Computed values

Mg2GeO4 (Fd-3m), +2.4% uniaxial strain along [001] by r²SCAN (remark: without LO-TO splitting) → highest zone-center phonon 759 cm-1 [observed: unstrained Mg2GeO4 (Fd-3m): highest zone-centre phonon 777 cm⁻¹ (powder, Raman)]
Au2CdHfSe2Te2 (Fmm2), on the lattice of Ag2CdHfSe2Te2 by GGA-PBEsol (remark: without LO-TO splitting) → highest zone-center phonon 220 cm-1
tetragonal Cu3 Rh2 (I4/mmm), P = 4 GPa by PET-OMat-S (machine-learned potential) (remark: without LO-TO splitting) → highest zone-center phonon 255 cm-1
trigonal Se2 Sn1 Te2 Zr1 (P3m1) by r2SCAN+rVV10 (remark: without LO-TO splitting) → highest zone-center phonon 232 cm-1
CrFe2Ni (P4/mmm), at 2.5 GPa by MACE-MPA-0 (machine-learned potential) (remark: without LO-TO splitting) → highest zone-center phonon 270 cm-1
tetragonal Ge1 S1 Se1 Sr1 (P4/mmm) by GGA-PBEsol (remark: without LO-TO splitting) → highest zone-center phonon 271 cm-1
orthorhombic Ni2 W1 (Immm) by DFT-LDA (remark: without LO-TO splitting) → highest zone-center phonon 275 cm-1
trigonal Al1 P1 S1 Si1 (P3m1) by HSE06+D3 (remark: without LO-TO splitting) → highest zone-center phonon 540 cm-1
monoclinic Cd1 K2 S4 Sn1 (C2) by PET-OMAD-S+D3(BJ) (machine-learned potential) (remark: without LO-TO splitting) → highest zone-center phonon 357 cm-1
cubic Nb1 O12 Rb4 Ta3 (Im-3m) by r²SCAN (remark: without LO-TO splitting) → highest zone-center phonon 837 cm-1
tetragonal Mg1 Sr1 Zn1 (P4/nmm) by GGA-PBEsol (remark: without LO-TO splitting) → highest zone-center phonon 229 cm-1
trigonal Mg1 S2 Se1 Zn2 (P3m1), -0.5% biaxial strain parallel to (0001) by GGA-PBEsol (remark: without LO-TO splitting) → highest zone-center phonon 359 cm-1
orthorhombic C1 Ge3 Pb1 Si3 (Pmm2), (100) plane strained biaxially by +3.6%, remaining dimensions unchanged by GGA-PBEsol (remark: without LO-TO splitting) → highest zone-center phonon 683 cm-1
MoPd3 (R-3m), +4.5% shear strain between [1-100] and [11-20] by EAM (force field) (remark: without LO-TO splitting) → highest zone-center phonon 205 cm-1
hexagonal Ga1 Ge1 Zn2 Zr2 (P-6m2) by PET-OMAD-S (machine-learned potential) (remark: without LO-TO splitting) → highest zone-center phonon 266 cm-1
orthorhombic Ga3 N2 P1 (Cmc21) by r²SCAN (remark: without LO-TO splitting) → highest zone-center phonon 618 cm-1
monoclinic Gd1 O4 Ta1 (P2/c), +1% biaxial strain parallel to (001) by r²SCAN (remark: without LO-TO splitting) → highest zone-center phonon 799 cm-1
Mg2Zn3CdS2Se4 (P1), -4.5% biaxial strain in the (100) plane, other dimensions held by PET-OMat-S (machine-learned potential) (remark: without LO-TO splitting) → highest zone-center phonon 395 cm-1
tetragonal Ga1 Ir2 Nb1 (I4/mmm) by MACE-MPA-0 (machine-learned potential) (remark: without LO-TO splitting) → highest zone-center phonon 209 cm-1
rhombohedral Co1 Ge2 Ni1 Si2 (R-3m) by HSE (remark: without LO-TO splitting) → highest zone-center phonon 336 cm-1
In2Ga2S5Se (C2) by SevenNet-l3i5 (machine-learned potential) (remark: without LO-TO splitting) → highest zone-center phonon 318 cm-1
monoclinic Br1 I2 (C2), [010] axis strained uniaxially by +1% by rVV10 (remark: without LO-TO splitting) → highest zone-center phonon 158 cm-1
orthorhombic Ge3 Pt4 Si1 Ti4 (Amm2) by r²SCAN (remark: without LO-TO splitting) → highest zone-center phonon 333 cm-1
orthorhombic Pd2 Re1 (Cmcm) by r²SCAN (remark: without LO-TO splitting) → highest zone-center phonon 243 cm-1
cubic V3Si, [111] axis strained uniaxially by +1.6% by rev-vdW-DF2 (remark: without LO-TO splitting) → highest zone-center phonon 354 cm-1
CoNi3 (I4/mmm) by EAM (force field) (remark: without LO-TO splitting) → highest zone-center phonon 319 cm-1
tetragonal C1 Ge13 (I-4m2) by r²SCAN (remark: without LO-TO splitting) → highest zone-center phonon 471 cm-1
rhombohedral Cd3 Hg1 S2 Se2 (R3m) by r²SCAN (remark: without LO-TO splitting) → highest zone-center phonon 280 cm-1
TlInSeCl6 (I-4), -2.4% uniaxial strain along [001] by r²SCAN (remark: without LO-TO splitting) → highest zone-center phonon 291 cm-1
Heusler Co2MnGa (Fm-3m), (111) plane strained biaxially by +2%, remaining dimensions unchanged by HSE (remark: doubtful; without LO-TO splitting) → highest zone-center phonon 248 cm-1 [observed: Co2MnGa (Fm-3m): highest zone-centre phonon 260 cm⁻¹ (film, room-temperature infrared reflectance and transmittance)]
monoclinic As1 Ga3 In1 Sb3 (Cm) by HSE (remark: without LO-TO splitting) → highest zone-center phonon 166 cm-1
orthorhombic Ta1 W3 (Immm) by PET-OMAD-S (machine-learned potential) (remark: without LO-TO splitting) → highest zone-center phonon 210 cm-1